Simulation summary

As measured, unstrained Ni2In3 (P-3m1) has a volume of 17.65 Å³/atom (diffraction). With CHGNet 0.3.0 (machine-learned potential), we obtain for the Ni-In compound Ni₂In₃ [P-3m1, no. 164] (-1.2% axial strain in the [0001] direction) a cell volume per atom of 18 Å³ per atom.
With DFT-r2SCAN, we obtain for the Ti-Ru compound Ti₂Ru₇ [Fmmm, no. 69] (+1% axial strain in the [001] direction) a cell volume per atom of 15 Å³ per atom.
Calculations on the Ti-Pt-Au compound TiPt₃Au₂ [Cmmm, no. 65] with EAM (force field) yield a cell volume per atom of 16 Å³ per atom.
Calculations on the Ti-Ni-Cu-Al compound Ti₃Ni₂Cu₂Al [Pmm2, no. 25] with DFT-PBEsol yield a cell volume per atom of 13 Å³ per atom.